Calculated properties

formula	space group	case	theory	remark	result	experiment
alpha-NbO2	-	-	r²SCANh	-	mean atomic volume 11.7 Å3/atom	volume 11.69 Å³/atom (diffraction)
TlTeI3	P1, no. 1	-	r²SCAN+rVV10	-	net magnetic moment μ 0.00 μ_B/atom	-
Ba3IrAu	P21/m	-	optB86b-vdW	-	E_f -0.41 eV per atom	-
(110)-oriented InHg2CuS4 surface	I-42m, no. 121	-	r²SCAN	-	surface energy 0.38 J/m²	-
TaFe3Ba3Si2O14	P321, no. 150	-	r²SCAN	-	E_f -2.75 eV per atom	-
ZnBaOTe	R3m, no. 160	-	r²SCAN	-	net magnetic moment μ 0.00 μ_B/atom	-
CoNb4Si	P4/mcc, no. 124	-	PBEsol	-	shear elastic modulus 106 GPa; Young modulus 270 GPa	-
BiCa2	I4/mmm, no. 139	-	r²SCAN with the gap of HSE06, with independent particles	-	extinction coefficient κ of the film at a wavelength of 193 nm 1.93; film refractive index at 193 nm 1.17; thickness needed to block 193 nm light to OD 3 58 nm	-
Hf2ReZn	Fm-3m	-	r²SCAN	-	E_f -0.34 eV per atom	-
SrBiO3	P21/c	temperature: 300, bands: hse06, carriers: holes, doping: 19	AMSET without the carriers' screening of phonons (r²SCAN's bands fitted to HSE06's, with spin-orbit coupling)	-	AMSET-predicted Seebeck coefficient α at n_h = 10¹⁹ cm⁻³ and T = 300 K 373 μV/K; peak thermoelectric power factor (PF) for holes calculated with AMSET at 300 K 7.5 μW/(cm K²); peak thermoelectric power factor (PF) for holes along the most favorable axis calculated with AMSET at 300 K 11.1 μW/(cm K²); p-type power factor anisotropy at 300 K (AMSET, best-axis peak over worst-axis value at the same doping) 4.6; p-type zT_max at 300 K for an assumed κ_lat 0.21	-
Ti4Li3O8	R-3m, no. 166	-	r²SCAN	-	largest atom-resolved magnetic moment 0.54 μ_B; saturation magnetisation μ_0M_s 0.00 T; magnitude of the spin polarization at the Fermi level 0.00 %; energy of the lowest non-ferromagnetic order relative to the ferromagnetic state -14 meV per magnetic atom	-
Sr2LuPt7P3	I-4m2	-	Ziman's formula (on r²SCAN's electron-phonon coupling, with PBEsol's spin-orbit correction)	-	phonon-limited TCR at 300 K 0.365 % per K	-
Mg2Nd5	C2/c, no. 15	-	r²SCAN	-	intrinsic resistivity at 300 K 412.7 μΩ cm	-
CdRb2O2	Pbcn, no. 60	-	DD-r²SCANH with spin-orbit coupling	-	DD-r²SCANH E_g(min. direct) − E_g(fundamental) 0.03 eV	-
ferroelectric LiNbO3	R3c	-	Boltzmann equation in r²SCAN	-	fraction of the phonon thermal conductivity carried by interband tunneling at 300 K (r2SCAN BTE) 10.15 %; lattice thermal conductivity anisotropy ratio κ_max/κ_min at 300 K (BTE, r2SCAN) 1.34; minimum over directions of the lattice thermal conductivity κ_l at 300 K from r2SCAN Boltzmann transport 4.12 W/m·K; average phonon linewidth-to-frequency ratio at 300 K from the Boltzmann transport equation with r2SCAN 3.00 %; r2SCAN BTE lattice thermal conductivity at 300 K, averaged over x, y and z 4.58 W/m·K; r2SCAN orientationally averaged lattice thermal conductivity κ_lat for 50 nm grains at 300 K 3.3 W/m·K	thermal conductivity 0.042 W/(cm K) (300 K)
CaRhGe	P4/nmm	-	r²SCAN	-	shear elastic modulus 47 GPa; Young modulus 116 GPa	-
GaMg2AgS4	Pmn2_1, no. 31	temperature: 300	derived from AMSET without the carriers' screening of phonons (r²SCAN's bands fitted to HSE06's, with spin-orbit coupling), and from the phonons' Boltzmann equation (r²SCAN)	-	ZT_max (p-type, T = 600 K, κ_ph scaled from 300 K) 0.14	-
(100)-oriented ordered Sr0.75Ca0.25O surface	Imm2, no. 44	-	r²SCAN	-	surface energy 0.70 J/m²	-
Sr2InGe	P21/m	-	r²SCAN	-	intermediate principal plasma energy normalized to the largest 0.72; solar absorptance of a flat surface 57 %; T_vis (daylight, 200 nm thick film) 0.00 %; localized surface plasmon resonance quality factor −ε_1/ε_2 at 555 nm 0.00; reflectance R at λ = 555 nm 45 %; reflectance difference between polarizations at 555 nm 27 points	-
V3Li4OF11	P1, no. 1	-	r²SCAN+U	without scattering by spins	BTE-calculated LTC along the a axis at 300 K using r2SCAN+U 2.15 W/m·K; lattice thermal conductivity along the b axis at 300 K (BTE, r2SCAN+U) 2.33 W/m·K; c-axis lattice thermal conductivity at 300 K from the Boltzmann transport equation with r2SCAN+U 1.78 W/m·K; maximum directional κ_L at 300 K from the r2SCAN+U phonon Boltzmann transport equation 2.36 W/m·K; average lattice thermal conductivity of the isotopically pure crystal at 300 K (BTE, r2SCAN+U) 2.11 W/m·K	-
Cu2BaGe	R-3m, no. 166	spin-orbit: if heavy	phonons alone in r²SCAN, at 300 K	-	ρ_ph(300 K) from r2SCAN with any SOC correction 35.27 μΩ cm; electron mean free path λ at 300 K (r2SCAN, with any SOC correction) 5.5 nm	-
(212)-oriented Al2ZnHf surface	P4/mmm, no. 123	-	r²SCAN	-	E_vac − E_F 4.20 eV	-
double perovskite WNiCa2O6	-	-	Boltzmann equation in r²SCAN+U	without scattering by spins	ratio of the largest to the smallest principal lattice thermal conductivity at 300 K in r2SCAN with a Hubbard U correction 1.2; lattice thermal conductivity along the least conductive direction at 300 K (r2SCAN+U) 4.67 W/m·K; directionally averaged κ_L at 300 K (BTE, r2SCAN+U) 5.10 W/m·K	-
MnFeB3	Cmcm	(111) surface	r²SCAN	-	surface energy 1.99 J/m²	-